Computed values

Formula, Symmetry, Functional, Remark, ΔE_f [eV atom⁻¹], measured
P2TaV, No. 25, PET-MAD-S 1.6 (machine-learned potential), -, -0.93, -
BN2Sb, No. 164, DFT (LDA), doubtful: it includes the strain energy of another functional's geometry, 0.17, -
BInN2, No. 160, MACE-MPA-0 (machine-learned potential), -, 0.14, -
MoSe3TeW, No. 44, PBE+D3(BJ), -, -0.48, -
HfRu8Sc3, No. 160, BLYP, doubtful: it includes the strain energy of another functional's geometry, -0.39, -
Cd2Hg3S3Se2, R3m, PET-OMAD-S (machine-learned potential), -, -0.35, -
CaCuOS, No. 63, MACE-MPA-0 (machine-learned potential), doubtful: it relaxed to a cell whose proportions differ from the given one's by over 8%, -1.48, -
Ge2Pb3Se5, No. 166, DFT (LDA), -, -0.38, -
Ag4BaPSb, No. 160, DFT (r2SCAN), doubtful: it includes the strain energy of another functional's geometry, -0.33, -
CuLaO6SrTe, No. 216, DFT-PBE, -, -1.87, -
O6Pb2SnZr, No. 99, RPBE, doubtful: it includes the strain energy of another functional's geometry, -1.76, -
La4Mn3RuSi4, No. 25, MACE-MPA-0 (machine-learned potential), -, -0.59, -
SiSn3, No. 115, DFT-PBEsol, -, 0.10, -
fergusonite yttrium tantalate, No. 15, DFT (LDA), doubtful: it includes the strain energy of another functional's geometry, -3.74, "formation enthalpy -2067 kJ/mol, or -3.571 eV/atom (powder, 298 K, oxide melt solution calorimetry)"
Cd2H6Hg, No. 71, DFT-PBEsol, -, 0.38, -
Re2SSe3, No. 187, DFT-PBE, doubtful: it includes the strain energy of another functional's geometry, -0.07, -